How well do first-principles methods describe LaIrSi (P213)?

Volume
- lab: 21.47 Å³/atom (diffraction)
- calculated, PBEsol: 21.44 Å³/atom
- calculated, revTPSS: 21.55 Å³/atom
- calculated, OFR2: 21.58 Å³/atom
- calculated, PET-OMat-S (machine-learned potential): 22.24 Å³/atom
- calculated, PBE: 22.14 Å³/atom
- calculated, r2SCAN: 21.97 Å³/atom

Band gap
- lab: 0 eV (a metal, no gap)
- calculated, PBEsol: 0.00 eV
- calculated, OFR2: 0.00 eV
- calculated, revTPSS: 0.00 eV
- calculated, HSE06: 0.00 eV
- calculated, AM05: 0.00 eV
- calculated, PBE: 0.00 eV
- calculated, r2SCAN: 0.00 eV

Superconducting temperature
- lab: 2.3 K (LaIrSi (ZrOS) type)
- calculated, Eliashberg theory (on r2SCAN's linear response, with PBEsol's spin-orbit correction), by isotropic Eliashberg theory: 0 K
- calculated, PBEsol + spin-orbit coupling, by McMillan's formula: 0.15 K
- calculated, PBEsol + spin-orbit coupling, by Allen and Dynes formula: 0.15 K
- calculated, PBEsol + spin-orbit coupling: 0.13 K
- calculated, r2SCAN: 0 K